{"compound": "NiCr2S4", "space_group": "Fd-3m, cubic", "method": "DFT (PBEsol)", "remark": "doubtful", "calculated density [g/cm^3]": 4.445, "average nearest-neighbor distance ⟨dNN⟩ [Å]": 2.202, "lattice parameter a [Å]": 9.545, "average Cr-site bond length (6 nearest neighbors) [Å]": 2.341}
{"compound": "CuS", "space_group": "P63mc", "method": "DFT (r2SCAN)", "calculated density [g/cm^3]": 4.609, "average nearest-neighbor distance ⟨dNN⟩ [Å]": 2.233, "lattice parameter a [Å]": 3.603, "average Cu-site bond length (4 nearest neighbors) [Å]": 2.238, "observed": "CuS (covellite, P63/mmc): density 4.671 g/cm³ (synthetic material, specific gravity)"}
{"compound": "SiSn", "space_group": "Pm-3m", "method": "DFT (r2SCAN)", "calculated density [g/cm^3]": 5.840, "average nearest-neighbor distance ⟨dNN⟩ [Å]": 3.004, "lattice parameter a [Å]": 3.469, "shortest interatomic distance involving Sn [Å]": 3.004}
{"compound": "ordered SrZr0.5Ti0.5O3", "space_group": "Pmm2, orthorhombic", "method": "DFT (PBE)", "calculated density [g/cm^3]": 5.001, "average nearest-neighbor distance ⟨dNN⟩ [Å]": 2.088, "lattice parameter a [Å]": 4.054, "lattice parameter b [Å]": 8.024, "length of lattice vector c [Å]": 4.188, "average Sr-site bond length (12 nearest neighbors) [Å]": 2.902}
{"compound": "LaBi2TiO6", "space_group": "R3, rhombohedral", "method": "DFT (PBE)", "calculated density [g/cm^3]": 7.639, "average nearest-neighbor distance ⟨dNN⟩ [Å]": 2.133, "lattice parameter a [Å]": 6.167, "length of lattice vector c [Å]": 13.87, "average Ti-site bond length (6 nearest neighbors) [Å]": 2.057}
{"compound": "Heusler VCo2Si", "method": "DFT (PBEsol)", "calculated density [g/cm^3]": 7.376, "average nearest-neighbor distance ⟨dNN⟩ [Å]": 2.433, "lattice parameter a [Å]": 5.618, "average V-site bond length (8 nearest neighbors) [Å]": 2.433, "observed": "a = 5.659 Å"}
{"compound": "rock-salt rubidium iodide", "space_group": "Fm-3m, cubic", "method": "DFT (PBEsol)", "calculated density [g/cm^3]": 3.627, "average nearest-neighbor distance ⟨dNN⟩ [Å]": 3.650, "lattice parameter a [Å]": 7.300, "average I-site bond length (6 nearest neighbors) [Å]": 3.650, "observed": "density 3.55 g/cm³ (NaCl type), a = 7.342 Å (fcc, 298 K)"}
{"compound": "dhcp aluminum", "method": "DFT (LDA)", "calculated density [g/cm^3]": 2.823, "average nearest-neighbor distance ⟨dNN⟩ [Å]": 2.819, "lattice parameter a [Å]": 2.819, "length of lattice vector c [Å]": 9.224, "average Al-site bond length (12 nearest neighbors) [Å]": 2.821, "observed": "Al (phase not stated): density 2.7 g/cm³ (293 K, cubic)"}
{"compound": "ordered GeS0.25Se0.75", "space_group": "Pm, monoclinic", "method": "rev-vdW-DF2", "calculated density [g/cm^3]": 5.057, "average nearest-neighbor distance ⟨dNN⟩ [Å]": 2.541, "lattice parameter a [Å]": 4.389, "lattice parameter b [Å]": 3.838, "length of lattice vector c [Å]": 10.90, "∠(a, c) of the conventional cell [°]": 90.33}
{"compound": "dihafnium nitride", "space_group": "P4_2/mnm, tetragonal", "method": "DFT (PBEsol)", "calculated density [g/cm^3]": 13.62, "average nearest-neighbor distance ⟨dNN⟩ [Å]": 2.212, "lattice parameter a [Å]": 5.295, "length of lattice vector c [Å]": 3.225, "average Hf-site bond length (3 nearest neighbors) [Å]": 2.220}
{"compound": "SnSeTe", "space_group": "P3m1, trigonal", "method": "PBE+D3(BJ)", "calculated density [g/cm^3]": 6.580, "average nearest-neighbor distance ⟨dNN⟩ [Å]": 2.865, "lattice parameter a [Å]": 4.058, "length of lattice vector c [Å]": 5.756, "average Sn-site bond length (6 nearest neighbors) [Å]": 2.886}
{"compound": "L11 NiCu", "method": "DFT (PBEsol)", "calculated density [g/cm^3]": 9.423, "average nearest-neighbor distance ⟨dNN⟩ [Å]": 2.472, "lattice parameter a [Å]": 2.472, "length of lattice vector c [Å]": 12.21, "shortest interatomic distance involving Ni [Å]": 2.472}